Computed values

Formula; Symmetry; Case; Method; Remark; Result; observed
CaTi2O4-type magnesium aluminum oxide; -; -; mTASK; -; "calculated widest gap near the Fermi level 8.080 eV; calculated gap between filled and empty levels 8.080 eV"; -
Br6 Ge1 Rb1 Sb1; P312; neutral F interstitial defect (F(i)), 27-atom cell; AM05; doubtful: the moment doesn't fit the electron count, so bands are partly filled on this k-mesh; "calculated widest gap near the Fermi level 1.950 eV; calculated gap between filled and empty levels 0.000 eV"; -
perovskite zinc metagermanate; Pnma; -; vdW-DF-cx; -; "calculated widest gap near the Fermi level 2.079 eV; calculated gap between filled and empty levels 2.079 eV"; -
Cd4ZnTe5; I-4; Se substituting for Te (next to 3 Cd and 1 Zn), 1 in 15; DSH; -; "calculated widest gap near the Fermi level 1.907 eV; calculated gap between filled and empty levels 1.907 eV"; Cd0.8Zn0.2Te (alloy, F-43m): optical gap 1.57 eV (300 K, transmission cut-on energy, optical transmission)
Ba2HgS3; Pnma; -; HSE06 hybrid DFT; -; "calculated widest gap near the Fermi level 2.357 eV; calculated gap between filled and empty levels 2.357 eV"; -
In2GaAl3As6; P1; -; r2SCAN meta-GGA; -; "calculated widest gap near the Fermi level 1.189 eV; calculated gap between filled and empty levels 1.189 eV"; -
silicon diselenide (SiSe2); P21/c; Bi at the Se position (Bi(Se)) (site 2 of 4), 1 in 16; optB86b-vdW; -; "calculated widest gap near the Fermi level 0.878 eV; calculated gap between filled and empty levels 0.244 eV"; undoped SiSe2 (phase not stated): band gap 2.4 eV
aluminium titanate (Al2TiO5); Cmc21; -; HSE06 hybrid DFT; -; "calculated widest gap near the Fermi level 5.030 eV; calculated gap between filled and empty levels 5.030 eV"; -
Al1 La3 S7 V1; P63; neutral S vacancy (Vac(S)) (site 1 of 3), 24-atom cell; r2SCAN+rVV10; not the ground state; "calculated widest gap near the Fermi level 0.711 eV; calculated gap between filled and empty levels 0.711 eV"; -
Mg5 P8; C2/m; neutral Mg-on-P antisite defect (Mg(P)) (site 1 of 3), 26-atom cell; r2SCAN-L; -; "calculated widest gap near the Fermi level 0.271 eV; calculated gap between filled and empty levels 0.000 eV"; -
chalcopyrite silver aluminium telluride; -; -; rMS-RPBEl; -; "calculated widest gap near the Fermi level 1.483 eV; calculated gap between filled and empty levels 1.483 eV"; band gap 2.27 eV (300 K, room-temperature measurement quoted from Tell et al.)
Ga2 In3 Sb5; F222; As at the Sb position (As(Sb)) (site 3 of 3), 1 in 15; HSE06 hybrid DFT; -; "calculated widest gap near the Fermi level 0.288 eV; calculated gap between filled and empty levels 0.288 eV"; -
Ba3SSe2; P-3m1; neutral Se vacancy, 24-atom cell; CAM-B3LYP; doubtful: the moment doesn't fit the electron count, so bands are partly filled on this k-mesh; "calculated widest gap near the Fermi level 1.976 eV; calculated gap between filled and empty levels 0.000 eV; net spin moment of the cell 1.5 μB; largest spin moment on one atom 0.018 μB"; -
yttrium scandate (YScO3); Pnma; -; r2SCAN+D3(BJ)-ATM; -; "calculated widest gap near the Fermi level 5.073 eV; calculated gap between filled and empty levels 5.073 eV"; YScO3 (phase not stated): band gap 5.8 eV (film, co-sputtered on Ge)
Bi5 S4 Sb1 Te5; P3m1; Br at the S position (Br(S)) (site 1 of 4), 1 in 12; HSE06+D3(BJ); -; "calculated widest gap near the Fermi level 0.391 eV; calculated gap between filled and empty levels 0.000 eV"; -
Ga2 Mg2 S2 Se3; -; Cl at the S position (Cl(S)) in a sheet, 25% Cl; r2SCAN+D3(BJ); doubtful: the k-mesh, or the interpolation on it, may be too coarse; calculated widest gap near the Fermi level 1.147 eV; -
WMo3S2Se6; Pm; neutral S vacancy (next to 1 Mo and 2 W), 24-atom cell; HISS+SOC; -; "calculated widest gap near the Fermi level 0.766 eV; calculated gap between filled and empty levels 0.766 eV"; -
La2 O6 Sr1 Zr1; R3; N at the O position (N(O)) (next to 1 Zr), 4.17% N; HSE06 hybrid DFT; -; "calculated widest gap near the Fermi level 2.666 eV; calculated gap between filled and empty levels 2.245 eV; net spin moment of the cell 1 μB; largest spin moment on one atom 0.726 μB"; -
Cu3VS4; I-42m; -; HSE06 hybrid DFT; doubtful: the run may have ended in a false, metastable or unconverged electronic or spin state; "calculated widest gap near the Fermi level 0.853 eV; calculated gap between filled and empty levels 0.853 eV"; Cu3VS4 (P-43m): band gap 1.55 eV (powder, optical spectroscopy)
O3 Ti1 V1; R3c; Mn at the vanadium position (Mn(V)), 1 in 8; AM05; -; "calculated widest gap near the Fermi level 0.257 eV; calculated gap between filled and empty levels 0.257 eV"; -
Al2 Nb1 O8 Ta1; Cm; neutral O vacancy (V(O)) (site 6 of 8), 36-atom cell; HSE06 hybrid DFT; -; "calculated widest gap near the Fermi level 3.385 eV; calculated gap between filled and empty levels 2.176 eV; net spin moment of the cell 2 μB; largest spin moment on one atom 0.537 μB"; -
Ge2 S1 Sb4 Te7; Cm; -; r2SCANh; doubtful; "calculated widest gap near the Fermi level 0.264 eV; calculated gap between filled and empty levels 0.264 eV"; -
In7GaSe5S3; P3m1; Al substituting for In (site 1 of 7), 14.3% Al; GW (G₀W₀@r2SCAN); -; "calculated widest gap near the Fermi level 1.637 eV; calculated gap between filled and empty levels 1.637 eV"; -
α-La2W2O9; -; Hf at the W position (Hf(W)) (5-fold site), 1 in 4; HSE06 hybrid DFT; -; "calculated widest gap near the Fermi level 2.432 eV; calculated gap between filled and empty levels 2.070 eV; net spin moment of the cell 2 μB; largest spin moment on one atom 0.776 μB"; -
Ba2 La1 O6 Ta1; R-3; Ce at the La position (Ce(La)), 1 in 4; HSE06 hybrid DFT; -; "calculated widest gap near the Fermi level 2.987 eV; calculated gap between filled and empty levels 2.185 eV; net spin moment of the cell 1 μB; largest spin moment on one atom 0.920 μB"; -
alpha-Zn3P2; P42/nmc; Br substituting for P (site 1 of 3), 1 in 16; WC; -; "calculated widest gap near the Fermi level 0.266 eV; calculated gap between filled and empty levels 0.000 eV"; undoped Zn3P2 (tetragonal, P42/nmc): band gap 1.5 eV (direct)
MnPdO4; P-1; W substituting for Mn, 1 in 6; HSE06 hybrid DFT; doubtful: the moment doesn't fit the electron count, so bands are partly filled on this k-mesh; "calculated widest gap near the Fermi level 0.828 eV; calculated gap between filled and empty levels 0.000 eV; net spin moment of the cell 2.75 μB; largest spin moment on one atom 3.039 μB"; -
Se1 Te1 Tl1 Y1; P-6m2; -; DD-RSH-CAM; -; "calculated widest gap near the Fermi level 1.607 eV; calculated gap between filled and empty levels 1.607 eV"; -
Au1 Bi1 Cs2; Cmcm; -; HSE06 hybrid DFT; -; "calculated widest gap near the Fermi level 1.331 eV; calculated gap between filled and empty levels 1.331 eV"; -
Cd1 F6 Mg1 Rb2; P4/mmm; -; r2SCANh; -; "calculated widest gap near the Fermi level 6.406 eV; calculated gap between filled and empty levels 6.406 eV"; -
C2 N4 Sr1 Zn1; P21/m; O at the N position (O(N)) (site 2 of 3), 1 in 16; DFT (PBEsol); doubtful; calculated widest gap near the Fermi level 1.199 eV; -
Al3 In2 N8 Sc3; P2/m; neutral In vacancy (V(In)) (site 2 of 2), 32-atom cell; r2SCAN+rVV10; -; "calculated widest gap near the Fermi level 1.957 eV; calculated gap between filled and empty levels 0.000 eV"; -